Na3Li3Cl4I2 in P2/m by GGA-PBEsol → a 6.931 Å, unit cell dimension b 3.996 Å, lattice parameter c 9.692 Å, crystal density 3.003 g/cm³, average nearest-neighbor distance 2.721 Å, angle between the a and c axes of the conventional cell 90.39 degrees
PdMn in #123 by GGA-PBEsol → a 2.778 Å, lattice parameter c 3.631 Å; vs experiment: a = 2.877, c = 3.585 Å (diffraction)
Al₃GaIn₂As₆ in #12 by LDA → a 14.19 Å, unit cell dimension b 3.760 Å, lattice parameter c 9.092 Å
ε-gallium(II) selenide by PBE+D3(BJ) → a 3.782 Å, lattice parameter c 15.90 Å; vs experiment: a = 3.75, c = 15.9 Å (ε)
MoWTi₂S₈ in #156, substitutional chlorine on the sulfur site (ClS) (site 5 of 8), 1 of 24 replaced by PBE+D3(BJ) → a 3.218 Å, lattice parameter c 23.62 Å, average nearest-neighbor distance at the 3-coordinate dopant site 2.504 Å, change in average atomic volume -0.672 %
Ta₂Si₃C₅ in #119, substitutional nitrogen on the carbon site (NC) (site 2 of 3), 20% N substitution by GGA-PBEsol → a 3.118 Å, lattice parameter c 23.88 Å, average nearest-neighbor distance at the 4-coordinate dopant site 2.020 Å, change in average atomic volume -2.096 %
CuAgIn2S4 in P-4m2 by GGA-PBEsol → a 3.950 Å, lattice parameter c 11.42 Å
IrTh in #63, substitutional cadmium on the iridium site (CdIr), 1 of 12 replaced by r²SCAN → a 3.929 Å, unit cell dimension b 11.45 Å, lattice parameter c 4.251 Å, average nearest-neighbor distance at the 9-coordinate dopant site 3.132 Å, change in average atomic volume 1.952 %
Ni₂CeGe₂ in #139, substitutional gallium on the germanium site (GaGe), 25% Ga substitution by GGA-PBEsol → a 4.096 Å, lattice parameter c 9.641 Å, average nearest-neighbor distance at the 5-coordinate dopant site 2.405 Å, change in average atomic volume 0.597 %
GeSi₃O₈ in #65 by GGA-PBE → a 6.046 Å, unit cell dimension b 6.098 Å, lattice parameter c 5.500 Å
RbCdCl₃ (rubidium cadmium chloride) in #221 by LDA → a 5.091 Å, crystal density 3.829 g/cm³, average nearest-neighbor distance 2.756 Å, average bond length from Cd to its 6 closest atoms 2.545 Å
Si₇Ge in #215, substitutional tin on the germanium site (SnGe), 1 of 4 replaced by r²SCAN → a 5.492 Å, average nearest-neighbor distance at the 4-coordinate dopant site 2.536 Å, change in average atomic volume 1.512 %
α-Bi2SeO5 in Aem2, Ge substituting for Bi (3-fold site), 1 in 8 by rev-vdW-DF2 → a 11.39 Å, unit cell dimension b 16.26 Å, lattice parameter c 5.500 Å, average nearest-neighbor distance at the 3-coordinate dopant site 1.838 Å, change in average atomic volume -0.938 %
Mo₃WS₈ in #44, substitutional iron on the molybdenum site (FeMo) (site 2 of 2), 1 of 6 replaced by PBE+D3(BJ) → a 3.148 Å, unit cell dimension b 24.04 Å, lattice parameter c 5.454 Å, average nearest-neighbor distance at the 6-coordinate dopant site 2.324 Å, change in average atomic volume -0.595 %
ilmenite-type zinc metastannate in #148 by GGA-PBE → a 5.379 Å, lattice parameter c 14.29 Å; vs experiment: a = 5.284, c = 14.091 Å (ilmenite, powder X-ray diffraction)
Ge2SSe, sheet by GGA-PBEsol → a 3.842 Å, unit cell dimension b 4.072 Å, geometric thickness (center to center of the outermost atoms) 2.488 Å
Sn₄RuMg in #140 by GGA-PBE → a 6.848 Å, lattice parameter c 11.38 Å; vs experiment: a = 6.747, c = 11.181 Å (diffraction)
Nb₂TaC₃ in #164 by GGA-PBE → a 3.165 Å, lattice parameter c 7.759 Å, crystal density 9.939 g/cm³, average nearest-neighbor distance 2.233 Å, minimum interatomic distance 2.232 Å
MoTaN₂ in #164 by GGA-PBEsol → a 2.869 Å, lattice parameter c 5.734 Å
LaSO in Cmce, N substituting for S, 8.33% N by GGA-PBEsol → a 13.16 Å, unit cell dimension b 5.835 Å, lattice parameter c 5.830 Å, ⟨dNN⟩ at the dopant site 1.682 Å, change in average atomic volume -1.308 %
Mn₂SmSi₂ in #139 by GGA-PBEsol → a 3.878 Å, lattice parameter c 10.40 Å; vs experiment: a = 3.973, c = 10.503 Å (tetragonal ThCr2Si2-type, 300 K, powder XRD)
AlGa₃N₄ in #26, substitutional magnesium on the aluminum site (MgAl), 1 of 4 replaced by GGA-PBE → a 3.209 Å, unit cell dimension b 11.13 Å, lattice parameter c 5.212 Å, average nearest-neighbor distance at the 4-coordinate dopant site 2.048 Å, change in average atomic volume 1.400 %
A15 SnZr₃ in #223, substitutional germanium on the tin site (GeSn), 1 of 8 replaced by r²SCAN → a 5.616 Å, average nearest-neighbor distance at the 12-coordinate dopant site 3.076 Å, change in average atomic volume -1.015 %
ZnMgSe₂ in #156 by GGA-PBEsol → a 4.087 Å, lattice parameter c 6.713 Å
SnGeSi2O8 in Cmmm by GGA-PBE → a 6.206 Å, unit cell dimension b 6.372 Å, lattice parameter c 5.791 Å
vacancy-ordered double perovskite Rb2TeBr6 in Fm-3m by GGA-PBE → a 11.09 Å, crystal density 3.784 g/cm³, average nearest-neighbor distance 2.998 Å, average bond length from Rb to its 12 closest atoms 3.923 Å; vs experiment: a = 10.713 Å (X-ray diffraction)
Hg₂SSe in #31 by GGA-PBEsol → a 4.246 Å, unit cell dimension b 7.382 Å, lattice parameter c 6.948 Å, crystal density 7.811 g/cm³, average nearest-neighbor distance 2.572 Å, average bond length from Se to its 4 closest atoms 2.654 Å
CoSi2 in I4/mmm, Sn substituting for Si, under -1.2% of biaxial strain in the (001) plane, 1 in 16 by GGA-PBE → a 3.743 Å, lattice parameter c 5.594 Å, average nearest-neighbor distance at the 4-coordinate dopant site 2.437 Å, change in average atomic volume 2.792 %
rock-salt TiN in Fm-3m, S substituting for N, 25% S by GGA-PBE → a 4.450 Å, average nearest-neighbor distance at the 6-coordinate dopant site 2.225 Å, change in average atomic volume 14.97 %
ZnMg₃O₄ in #65 by r²SCAN → a 5.959 Å, unit cell dimension b 8.430 Å, lattice parameter c 2.985 Å, crystal density 4.481 g/cm³, average nearest-neighbor distance 2.096 Å, average bond length from Mg to its 6 closest atoms 2.100 Å
Sn₂S₃Se in #156, substitutional germanium on the tin site (GeSn) (next to 3 S and 3 Se), 1 of 8 replaced by PBE+D3(BJ) → a 3.681 Å, lattice parameter c 11.70 Å, average nearest-neighbor distance at the 6-coordinate dopant site 2.531 Å, change in average atomic volume -1.679 %
Ti₃HfN₄ in #65 by r²SCAN → a 6.097 Å, unit cell dimension b 8.640 Å, lattice parameter c 3.062 Å